## Ta [Im-3m]
GGA-PBEsol results
frequency of the highest optical mode at Γ in the computed cell: 169.5 cm^-1
Poisson's ratio from the Hill-averaged bulk and shear moduli: 0.345
vL (polycrystal): 4.255 km s⁻¹
transverse elastic wave velocity in the polycrystal: 2.069 km s⁻¹
Debye characteristic temperature from elastic data: 265.7 K
experiment: Poisson's ratio 0.35 (bcc, soft annealed), longitudinal speed of sound 4.16 km/s (polycrystal), transverse speed of sound 2.066 km/s (cubic, 0 K), Debye temperature 245 K (representative value)

## B1 ScP, P = 4 GPa
GGA-PBE results
density of electronic states g(E) within roughly 0.2 eV on either side of the Fermi level: 0.128 states/eV per atom
ħω_p (directional average): 3.197 eV
direction-averaged ρλ: 36.07 10⁻¹⁶ Ω m²